Simulation summary

| Formula | Symmetry | Case | Theory | Remark | Result | expt. |
|---|---|---|---|---|---|---|
| monoclinic ordered Al₁.₅Ga₀.₅Se₃ | Cm | (001) biaxial strain, ε = +3% | hybrid DFT (HSE06) | - | theoretical band gap 3.07 eV | - |
| trigonal Sc₃C₂ | P3̄m1 | - | PET-MAD-S 1.6 (machine-learned potential) | doubtful: it relaxed to a cell whose proportions differ from the given one's by over 8% | shear modulus (Hill average) 60.14 GPa; Young's modulus (Hill average) 146.4 GPa; elastic constant C11 206.9 GPa; elastic constant C12 73.45 GPa; elastic constant C13 46.91 GPa; elastic constant C33 95.93 GPa | - |
| rhombohedral CGa₄Cl₆O | R3m | - | DFT (LDA) | - | hole mass (harmonic mean over directions) 1.172 m_e | - |
| Co2AgNi | P4/mmm | - | PBEsol+DMFT | - | largest lasting moment of a d shell in the paramagnet 1.470 μB; largest instantaneous moment of a d shell 1.800 μB; mass enhancement of the quasiparticles 4.779 | - |
| V4TiC5 | R-3m | - | hybrid DFT (HSE06) | - | volume 8.9 Å³/atom | - |
| Sc2CoAgAl4 | Amm2 | - | SevenNet-0 (machine-learned potential) | without LO-TO splitting | highest zone-center phonon frequency 379 cm-1 | - |
| hexagonal La₄InGaN₂ | P6̄m2 | - | BEEF-vdW | - | formation energy -0.80 eV/atom | - |
| orthorhombic BaPdRhGe₂ | F222 | pressurized to 1.5 GPa | SCAN | - | density of states within about 0.4 eV of the Fermi level 0.529 states/eV per atom | - |
| rhombohedral YSc₄N₅ | R3̄m | uniaxial [11̄00] strain of +1% | DFT (r2SCAN) | - | theoretical band gap 0.32 eV | - |
| monoclinic SO₂ | P2₁ | pressurized to 1 GPa | rev-vdW-DF2 | - | volume 16.2 Å³/atom | SO2 (Aea2) at ambient pressure: volume 18.45 Å³/atom (143 K, diffraction) |
| tetragonal V₂NbGa₂ | P4/mbm | - | DFT-PBEsol | - | theoretical band gap 0.00 eV | - |
| tetragonal LiLa₂AuO₂S₂ | P4̄m2 | - | DFT-PBEsol | - | elastic constant C13 57.04 GPa; elastic constant C33 103.2 GPa; elastic constant C44 29.17 GPa; Poisson's ratio (Hill average) 0.304; longitudinal speed of sound in a polycrystal 4.369 km/s; transverse speed of sound in a polycrystal 2.318 km/s | - |